- cobalt distannide in I4/mcm: DFT (PBEsol) (remark: without LO-TO splitting) ω$_{max}$(Γ) 231 cm^-1
- magnesia, +0.75% uniaxial strain parallel to [110]: DFT (PBE) (remark: without LO-TO splitting) ω$_{max}$(Γ) 381 cm^-1 [lab value: unstrained MgO (rocksalt, Fm-3m): highest zone-centre phonon 396.5 cm⁻¹ (single crystal, 295 K, infrared reflectance)]
- InLiSe in P4/mmm: SevenNet-l3i5 (machine-learned potential) (remark: without LO-TO splitting) ω$_{max}$(Γ) 252 cm^-1
- Cu$_{2}$InGaO$_{4}$ in P$\bar{3}$m1, biaxial ε$_{∥}$ = +1.2%, (0001) plane: MACE-MPA-0 (machine-learned potential) (remark: without LO-TO splitting) ω$_{max}$(Γ) 655 cm^-1
- Ba$_{2}$Hf$_{7}$S$_{16}$ in R$\bar{3}$: SevenNet-l3i5+D3(BJ) (machine-learned potential) (remark: without LO-TO splitting) ω$_{max}$(Γ) 393 cm^-1
- MgCl2 in Pnnm: DFT (r2SCAN) (remark: without LO-TO splitting) ω$_{max}$(Γ) 318 cm^-1
- BaSrAl8 in Cmmm: DFT (PBEsol) (remark: without LO-TO splitting) ω$_{max}$(Γ) 378 cm^-1
- ordered Al$_{0.75}$In$_{0.25}$ in Pm$\bar{3}$m, biaxial ε$_{∥}$ = -0.75%, (111) plane: DFT (LDA) (remark: without LO-TO splitting) ω$_{max}$(Γ) 256 cm^-1
- Ge3Si in P3m1, -1% uniaxial strain along [0001]: PET-MAD-S 1.6 (machine-learned potential) (remark: without LO-TO splitting) ω$_{max}$(Γ) 398 cm^-1
- MgCdAl$_{4}$O$_{8}$ in F$\bar{4}$3m: DFT (PBEsol) (remark: without LO-TO splitting) ω$_{max}$(Γ) 809 cm^-1
- ScSn$_{2}$TaO$_{6}$ in Pmm2, same cell size and shape as ScPb$_{2}$TaO$_{6}$: DFT (PBE) (remark: without LO-TO splitting) ω$_{max}$(Γ) 714 cm^-1
- wurtzite LiBr in P63mc, -3% uniaxial strain along [1-100]: DFT (PBEsol) (remark: without LO-TO splitting) ω$_{max}$(Γ) 340 cm^-1 [lab value: LiBr (Fm-3m): highest zone-centre phonon 171 cm⁻¹ (film, 295 K, far-infrared transmission minimum)]
- WS2, sheet: PET-OMat-S+D3(BJ) (machine-learned potential) (remark: without LO-TO splitting) ω$_{max}$(Γ) 432 cm^-1
- LiBeAs in P4/nmm: SevenNet-0 (machine-learned potential) (remark: without LO-TO splitting) ω$_{max}$(Γ) 491 cm^-1
- HfSSe, sheet, uniaxial ε = +1.6% along the shortest lattice translation: SevenNet-0 (machine-learned potential) (remark: without LO-TO splitting) ω$_{max}$(Γ) 298 cm^-1
- TaNb3O8 in P2/m: SevenNet-l3i5 (machine-learned potential) (remark: without LO-TO splitting) ω$_{max}$(Γ) 615 cm^-1